Computed values

| Compound | Symmetry | System | experimental value | Functional | Remark | Result |
|---|---|---|---|---|---|---|
| CaAgInSe3 | Cm | - | - | MACE-MPA-0 (machine-learned potential) | without LO-TO splitting | highest phonon wavenumber at q = 0 (without LO–TO splitting) 209 cm^-1 |
| tetragonal AlNaS$_2$ | I$\bar{4}$m2 | - | - | DFT (PBEsol) | - | E$_f$ -1.16 eV atom⁻¹ |
| monoclinic Ga$_2$MgS$_2$Te$_2$ | C2 | - | - | DFT (r2SCAN) | - | average volume per atom 27.3 Å3/atom |
| tetragonal ZnAgGaPt | P4mm | - | - | HSE03+SOC | - | average volume per atom 16.3 Å3/atom |
| orthorhombic Y$_2$LaC$_3$O$_9$F$_3$ | Amm2 | - | - | r2SCANh | doubtful: it includes the strain energy of another functional's geometry | formation energy referenced to the P$\bar{6}$2m phases of LaCO$_3$F and YCO$_3$F 8.659 meV atom⁻¹ |
| tetragonal ordered Cs$_{0.5}$Rb$_{0.5}$CaSb | P4mm | - | - | DFT (PBEsol) | - | lowest zone-center optical phonon frequency (negative if imaginary) 45.53 cm^-1; average high-frequency dielectric constant 6.319; isotropically averaged refractive index n(λ → ∞) 2.514 |
| rhombohedral Ga$_5$InBP$_7$ | R3m | - | - | PET-OMAD-S (machine-learned potential) | - | bulk elastic modulus 81 GPa |
| orthorhombic Pd$_2$V | Immm | uniaxial [001] strain of -2.4%, laterally clamped | - | hybrid DFT (HSE06) | - | calculated band gap 0.00 eV |
| Mg2BeHgZn2Te3S3 | P1 | - | - | DFT (PBEsol) | - | E$_f$ -0.67 eV atom⁻¹ |
| tetragonal Ga$_3$InBa | I$\bar{4}$m2 | biaxially strained by +1% in the (001) plane | - | hybrid DFT (HSE06) | - | average volume per atom 24.8 Å3/atom |
| rhombohedral Al$_2$O$_3$ | R3m | under biaxial strain of +2.4% in the (10$\bar{1}$0) plane, other dimensions fixed | unstrained Al2O3 (alpha (corundum), R-3c): optical gap = 8.7 eV (optical absorption) | rMS-RPBEl | - | calculated direct band gap 4.101 eV |
| monoclinic ordered Sr$_{0.5}$Ca$_{0.5}$AuSb | Cm | - | - | r2SCAN+SOC | - | average volume per atom 27.4 Å3/atom |
| rhombohedral Mg$_4$KSb$_3$ | R$\bar{3}$m | - | - | DFT (PBEsol) | without LO-TO splitting | highest phonon wavenumber at q = 0 (without LO–TO splitting) 303 cm^-1 |
| ilmenite CdSnO3 | R-3 | +0.75% uniaxial strain along [11-20] | unstrained CdSnO3 (ilmenite, R-3): band gap = 3.07 eV | hybrid DFT (HSE06) | - | calculated band gap 2.81 eV |
| orthorhombic VTiSi$_2$ | Pmn2$_1$ | - | - | DFT (PBEsol) | - | bulk elastic modulus 172 GPa |
| trigonal ZrLiCsF$_6$ | P312 | - | - | B3PW91 | - | calculated direct band gap 9.395 eV |
| rhombohedral WMoBaK$_2$O$_8$ | R3m | - | - | TPSS | doubtful | m$_e$* 4.76 mₑ |
| monoclinic Ni$_2$Pt$_2$V | C2/m | - | - | DFT (r2SCAN) | - | a-axis lattice constant 8.303 Å; cell parameter along the b axis 3.690 Å; unit-cell edge length c 5.875 Å; mass density 14.41 g/cm³; mean nearest-neighbour (NN) spacing 2.567 Å; β (conventional cell) 134.4 ° |
| monoclinic ordered Ca$_2$Pd$_2$Zn$_{0.5}$Cd$_{0.5}$ | C2/m | - | - | DFT (PBEsol) | - | elastic Debye temperature θ$_D$ 263.6 K |
| tetragonal Sr$_2$SbBr | P4/mmm | - | - | DFT (PBEsol) | - | elastic stiffness coefficient c$_{44}$ 12.56 GPa; Poisson's ratio (Voigt–Reuss–Hill average) 0.243; longitudinal wave speed c$_L$ in a polycrystal 3.537 km s⁻¹; speed of sound (shear waves, polycrystal) 2.060 km s⁻¹; elastic Debye temperature θ$_D$ 209.0 K |
| tetragonal Ca$_3$Sr$_2$Ba | P4/mmm | - | - | hybrid DFT (HSE06) | - | calculated band gap 0.00 eV |
| monoclinic SnHf$_3$Se$_8$ | P2 | - | - | DFT (r2SCAN) | - | average volume per atom 25.5 Å3/atom |
| Nb2GaC MAX phase | P63/mmc | - | - | CHGNet 0.3.0 (machine-learned potential) | - | lowest zone-center optical phonon frequency (negative if imaginary) 24.48 cm^-1 |
| Cd3FeCu2O6 | C2/m | - | - | DFT (PBEsol) | - | magnetic moment 0.29 μB/atom |